DFT results

TiSnTaS₆ (R3, rhombohedral), biaxially strained by -0.8% in the (0001) plane
functional: r2SCAN+D3(BJ)
cell volume per atom: 21 Å3/atom

MgY₂ (I4/mmm, tetragonal), biaxially strained by +2.25% in the (100) plane
functional: PET-OMat-S (machine-learned potential)
cell volume per atom: 30 Å3/atom

Ba₂LaAcO₄I₂ (Amm2, orthorhombic)
functional: DFT-r2SCAN
cell volume per atom: 27 Å3/atom

Zr₃Nb₃Ir₂ (Pmm2, orthorhombic)
functional: DFT-PBEsol
cell volume per atom: 18 Å3/atom

Co3Ge2S2 (R-3m)
functional: DFT-PBEsol
cell volume per atom: 13 Å3/atom

B₂F₃I₃ (P6̄, hexagonal), under 1 GPa
functional: r2SCAN+D3(BJ)
cell volume per atom: 25 Å3/atom

Ga₂Sc₂Se₃Te₃ (P2/m, monoclinic)
functional: DFT (LDA)
cell volume per atom: 25 Å3/atom

Ga2S3 (Cm), +1.6% uniaxial strain along [001]
functional: DFT-PBEsol
cell volume per atom: 24 Å3/atom
experimental value: unstrained Ga2S3 (Cc): volume 21.34 Å³/atom (294 K, diffraction)

SnIBr₂ (C2/m, monoclinic), biaxially strained by -1% in the (001) plane
functional: DFT (LDA)
cell volume per atom: 35 Å3/atom

MoVS2Se2 (P-6m2)
functional: r2SCAN+D3(BJ)
cell volume per atom: 19 Å3/atom

ordered Mo₀.₇₅W₀.₂₅Te₂ (Imm2, orthorhombic), biaxially strained by -0.75% in the (010) plane
functional: r2SCAN+rVV10
cell volume per atom: 26 Å3/atom

WMo4 (C2/m)
functional: EAM (force field)
cell volume per atom: 16 Å3/atom

Ti2SiGeO8 (I-4m2)
functional: TPSS
cell volume per atom: 10 Å3/atom

CsSrBi (P4/nmm, tetragonal)
functional: DFT-HSE06
cell volume per atom: 51 Å3/atom

gold (Fm3̄m, cubic), -1.2% [110] uniaxial strain
functional: EAM (force field)
cell volume per atom: 17 Å3/atom
experimental value: unstrained Au (Fm-3m): volume 16.88 Å³/atom (293 K, diffraction)

HfTiN2H2 (P4mm)
functional: DFT-PBEsol
cell volume per atom: 10 Å3/atom

L21 TiCo₂Ge
functional: PET-OMat-S (machine-learned potential)
cell volume per atom: 12 Å3/atom

stannite-type Cu₂HgSnTe₄
functional: DFT-r2SCAN
cell volume per atom: 30 Å3/atom

MgNi₂ (Pnma, orthorhombic)
functional: r2SCAN+rVV10
cell volume per atom: 12 Å3/atom
experimental value: MgNi2 (P63/mmc): volume 13.29 Å³/atom (diffraction)

K₂HfTaO₆ (I4/mmm, tetragonal)
functional: PET-OMAD-S (machine-learned potential)
cell volume per atom: 13 Å3/atom

Ti₄Mn₃Pd (P4/mmm, tetragonal), +1.6% [110] uniaxial strain
functional: DFT-r2SCAN
remark: doubtful
cell volume per atom: 14 Å3/atom

SrMnIn3 (Pm-3m)
functional: MACE-MPA-0+D3(BJ) (machine-learned potential)
cell volume per atom: 26 Å3/atom

Zn2PAs3 (Cmc21)
functional: DFT-r2SCAN
cell volume per atom: 22 Å3/atom

Cu3AgTiTe4 (I222), -2.4% biaxial strain in the (001) plane
functional: PET-OMAD-S (machine-learned potential)
cell volume per atom: 24 Å3/atom